Computed values

Ru2WNbTa2 [Cmmm]
functional: r2SCAN
cell volume per atom: 16.1 Å³/atom

hcp Cd [P6_3/mmc], at 3 GPa
functional: optB86b-vdW
cell volume per atom: 20.7 Å³/atom
observed: Cd (P63/mmc) at ambient pressure: volume = 21.59 Å³/atom (diffraction)

Pd2Mn [C2/m]
functional: WC
remark: not the ground state
cell volume per atom: 14.5 Å³/atom

ZnAgSbO4 [I-4]
functional: MACE-MPA-0 (machine-learned potential)
cell volume per atom: 17.1 Å³/atom